DFT results

RuIr in P4/mmm, (110) surface, 9.5 Å film | PBEsol | E_surf: 3.53 J m-2
CrTiN₂ in No. 123, neutral v_N (next to 2 Cr and 4 Ti), periodic cell with 32 atoms | PBE | DOS within ~0.4 eV of E_F: 0.446 states/eV per atom | spin polarization ratio near the Fermi energy: 11.92 % | M_tot per cell: 20.32 μ_B | maximum spin magnetic moment on a single atom: 2.187 μ_B
rock-salt PbSe in No. 225 | HSE06 | calculated largest energy gap near the Fermi level: 0.801 eV | calculated HOMO-LUMO gap: 0.801 eV [observed: band gap 0.27 eV (halite)]
Zn₃HgCd₂Te₆ in No. 156, neutral Cuᵢ, vs. pure elements, 36 atoms/cell | PBE (remark: doubtful: it includes the strain energy of another functional's geometry) | ΔE_f: 1.91 eV
WAsBr in No. 6, two-dimensional structure, 1L | rev-vdW-DF2 | WF: 4.51 eV
Ga₂Ni₃Sb₂ in No. 12 | PBE | separation of the closest pair of atoms: 2.408 angstrom
WP2 in Cmc21, (010) surface, 11.1 Å film | LDA | calculated electronic band gap: 0.00 eV [observed: bulk WP2 (Cmc21): band gap 0 eV (a metal, no gap)]
BaPtSb in P-6m2, neutral Pt vacancy, 24-atom cell | PBE (remark: doubtful) | DOS within ~0.4 eV of E_F: 0.556 states/eV per atom
Ag2BrI in R3m | TPSS (remark: doubtful: it includes the strain energy of another functional's geometry) | formation enthalpy: -0.25 eV per atom
RbCsH₂ in No. 166, (112̄0) facet, 8.8-Å-thick slab | WC (remark: doubtful: it includes the strain energy of another functional's geometry) | E_surf: 0.21 J m-2
Al₃As₂Sb in No. 156, (112̄0) facet, 8.3-Å-thick slab | HSE06@PBE | EA: 3.98 eV
PtSnSe₄ in No. 12 | PBE+D3(BJ) | cell parameter a: 12.74 angstrom | b: 3.810 angstrom | unit cell dimension c: 6.578 angstrom | mass density: 7.605 g/cc | average distance from each atom to its closest neighbor: 2.563 angstrom | conventional-cell β: 120.6 degrees
Al₄As₃Sb in No. 8, neutral Hᵢ, biaxially strained by +1.2% in the (101̄0) plane (ordered-cell indices), supercell of 32 atoms | PBEsol | calculated HOMO-LUMO gap: 0.000 eV
orthorhombic GeS in Pnma, sheet, 1 layer | HSE06@PBE | calculated smallest direct gap: 2.462 eV [observed: bulk GeS (Pnma): smallest direct gap 1.6 eV (single crystal, room-temperature absorption)]
TiHfN₂ in No. 187, neutral Nᵢ, periodic cell with 36 atoms | PBEsol | DOS within ~0.4 eV of E_F: 0.273 states/eV per atom
Al₆P₂As₃Sb in No. 8, (010) facet, 18.2-Å-thick slab | PBE | IP: 5.12 eV